Calculated properties

When InS (space group Pnnm) is calculated with DD-r²SCANH, the theoretical largest gap near E$_F$ is 2.422 eV and the theoretical energy gap between occupied and unoccupied states is 2.422 eV. Experiment gives InS (Pnnm) a band gap of 1.9 eV (single crystal, 300 K, optical measurements). We ran HSE06 on the (1 0 1) facet of tetragonal Nb$_4$TaSi$_3$ (space group I4/mcm) (9.0 Å thick layer) and found that its work function Φ is 3.96 eV. When V$_{Ti}$ (q = 0) in monoclinic Lu$_2$Ti$_2$O$_7$ (lutetium titanate) (space group C2/m) (cell size N$_{atoms}$ = 33) is calculated with HSE06, the mean radial shift ⟨Δr⟩ of the defect's first neighbours (negative if inward) is 0.189 angstrom and the maximum change in position of a host atom is 0.406 angstrom. We ran HSE06 on a neutral Sr interstitial in SrRhO6At (space group P312) (27-atom cell, from the pure elements) (remark: doubtful: it includes the strain energy of another functional's geometry) and found that its defect formation enthalpy ΔH$_f$ is -2.51 eV. We ran HSEsol on a 2D sheet of monoclinic PoHgSe$_2$ (space group C2/m) (thickness of 3 layers) and found that its theoretical band-gap energy is 1.09 eV. We ran PBEsol on As$_{Te}$ (site 3 of 4) in monoclinic Cd$_4$MgSeTe$_4$ (space group Cm) (1-in-12 replacement) and found that its ΔE$_{sub}$ is 1.75 eV. When V$_{Zr}$ (q = 0) (3-fold site) in orthorhombic InZr$_4$N$_2$ (space group Cmcm) (28-atom supercell, elemental reference states) is calculated with r²SCAN, the defect formation enthalpy ΔH$_f$ is 2.12 eV. We ran r²SCAN+rVV10 on the (0 0 1) facet of orthorhombic KCN (potassium cyanide) (space group Pmmn) (10.5 Å thick layer) and found that its electron affinity χ is 1.47 eV.